First-principles data

According to PBEsol, In3Ga2AlN6 (P3m1) has a volume per atom of 13.2 Å3/atom.

According to PBEsol, ordered GaSb0.5P0.5 (P-4m2, no. 115) has a volume per atom of 24.1 Å3/atom.

At the PBEsol level, palladinite (palladium monoxide) shows a volume per atom of 12.3 Å3/atom. Experiment gives it a volume of 12.23 Å³/atom (diffraction).

According to PBEsol, ordered Ga0.5Al0.5N (P3m1, no. 156) has a volume per atom of 10.9 Å3/atom.

At the PBEsol level, the Hf-Cu compound HfCu (Pm-3m, no. 221) shows a volume per atom of 16.3 Å3/atom.

At the PET-OMAD-S (machine-learned potential) level, the Ta-Mo compound TaMo (Pm-3m, no. 221) shows a volume per atom of 16.3 Å3/atom.

At the MACE-MPA-0 (machine-learned potential) level, inverse perovskite Sr3PbO shows a volume per atom of 28.0 Å3/atom. In the lab, it shows a volume of 27.32 Å³/atom (diffraction).

At the PBE level, HfSnTeSSe2 (P1, no. 1) shows a volume per atom of 35.8 Å3/atom.

According to SevenNet-0 (machine-learned potential), hafnium tin oxide (HfSnO4) (Cmmm, no. 65) has a volume per atom of 12.7 Å3/atom.

At the MACE-MPA-0 (machine-learned potential) level, Si2GeO6 (C222, no. 21) shows a volume per atom of 14.8 Å3/atom.

According to PET-OMat-S (machine-learned potential), ordered NiSi0.75Ge0.25 (Pm, no. 6) has a volume per atom of 12.5 Å3/atom.

At the AM05 level, HfSi2N4 (R3m, no. 160) shows a volume per atom of 10.0 Å3/atom.

According to PBEsol, the Co-Ni-Cu compound CoNiCu (Imm2, no. 44) has a volume per atom of 10.8 Å3/atom.

At the r2SCAN level, ditantalum carbide (Fd-3m, no. 227) shows a volume per atom of 13.9 Å3/atom. In experiments on Ta2C (P-3m1), the volume is 13.77 Å³/atom (293 K, diffraction).

According to PET-MAD-S 1.6 (machine-learned potential), PbZnS2 (R3m) has a volume per atom of 24.3 Å3/atom.

According to SevenNet-l3i5 (machine-learned potential), manganese vanadium nitride (MnVN2) (R-3m, no. 166) has a volume per atom of 8.8 Å3/atom.

According to MACE-MPA-0 (machine-learned potential), niobia (Cm, no. 8) has a volume per atom of 13.5 Å3/atom. Experiment gives Nb2O5 (C2/c) a volume of 11.91 Å³/atom (diffraction).

According to PET-OMat-S (machine-learned potential), Heusler LuCu2In has a volume per atom of 17.4 Å3/atom. Measurements on it find a volume of 17.24 Å³/atom (diffraction).

According to EAM (force field), the Ag-Al compound Ag5Al (P2/m, no. 10) has a volume per atom of 16.9 Å3/atom.

According to PBE, cesium rubidium tin chloride (CsRbSnCl6) (F-43m, no. 216) has a volume per atom of 32.7 Å3/atom.

According to LDA, MgZnCd6S3Se5 (Cm) has a volume per atom of 24.8 Å3/atom.

At the r2SCAN level, indium gallium aluminum antimonide (In3GaAlSb5) (R3m, no. 160) shows a volume per atom of 32.8 Å3/atom.

According to PBE+D3(BJ), InAsS4 (P2/m, no. 10) has a volume per atom of 20.5 Å3/atom.

At the PBE level, platinum gold aluminum phosphide (Pt10AuAlP2) (Pmmm, no. 47) shows a volume per atom of 15.6 Å3/atom.